Computed values

crystal  space group  case  method  remark  result  observed
tetragonal MnIr2Al3(110) surface  P4/mmm  8.3 Å slab  HSE12  -  net spin moment 0.72 Bohr magnetons per atom  -
tetragonal Ba8SbAs3H4  I4mm  -  mBEEF  -  calculated E_gap 1.20 eV  -
Sc2NiCu6  C2/m  -  r2SCAN+rVV10  -  DOS near EF (about ±0.2 eV) 0.377 states/eV per atom  -
ScSb3Se4TeS  Pm  -  GLLB-SC  -  harmonic mean of the directional hole effective masses 0.277 m_0  -
hexagonal ZrCoC  P-62m  -  DFT-r2SCAN  -  cell length a 6.037 Å; c-axis lattice parameter 3.258 Å  -
trigonal Ca3ZnAl3Sn2  P31m  neutral Zn self-interstitial, 27 atoms per supercell, pure elements as reference  DFT-HSE06  doubtful: it includes the strain energy of another functional's geometry  E_form 1.86 eV  -
monoclinic MgCd3Zn2O6  Cm  Al-on-Zn substitution (site 1 of 2), 1-in-4 replacement  r2SCAN+rVV10  -  calculated largest eigenvalue gap in the neighborhood of the Fermi level 0.735 eV; calculated gap between the highest occupied and lowest unoccupied levels 0.000 eV  -
monoclinic RhNiSiGe3  Cm  -  DFT-r2SCAN  -  DOS near EF (about ±0.4 eV) 0.319 states/eV per atom; alloy formation enthalpy from the R-3m parent compounds RhNiSi4 and RhNiGe4 28.28 meV/atom  -
L12 Fe3Ge  -  Bi-on-Ge substitution, 1-in-8 replacement  MS-B86bl  -  DOS near EF (about ±0.4 eV) 0.668 states/eV per atom; spin polarization P close to the Fermi level -19.48 %; total spin magnetic moment of the cell 53.53 Bohr magnetons; highest spin moment of any atom 2.290 Bohr magnetons  -
tetragonal YRhPtSi2  I-4m2  neutral vacancy on the Si sublattice, 25-atom supercell  BEEF-vdW  -  DOS near EF (about ±0.4 eV) 0.513 states/eV per atom  -
ScFe2Al4  I4/mmm  Tl substituting for Al, 1 in 16  DFT-r2SCAN  -  DOS near EF (about ±0.4 eV) 0.508 states/eV per atom; spin polarization P close to the Fermi level -16.56 %; total spin magnetic moment of the cell 17.43 Bohr magnetons; highest spin moment of any atom 2.455 Bohr magnetons  -
monoclinic PtPdS4  C2/m  -  r2SCAN+rVV10  -  DOS near EF (about ±0.4 eV) 0.162 states/eV per atom  -
V3S5  P1  neutral S vacancy (site 6 of 10), 32-atom cell, V-rich  PET-OMat-S (machine-learned potential)  -  E_form 0.79 eV  -
rhombohedral KBS2  R-3c  -  DFT-PBEsol  -  volume 24.3 Å³/atom  volume 24.41 Å³/atom (diffraction)
PbMn2Br6  -  I-on-Br substitution (next to 3 Mn) in a sheet, 1-in-18 replacement  DFT-HSE06  -  valence band maximum below the vacuum level 7.29 eV  -
monoclinic Zr2Sn6S11BrTe4  Cm  -  HSE12  -  DOS near EF (about ±0.4 eV) 0.177 states/eV per atom  -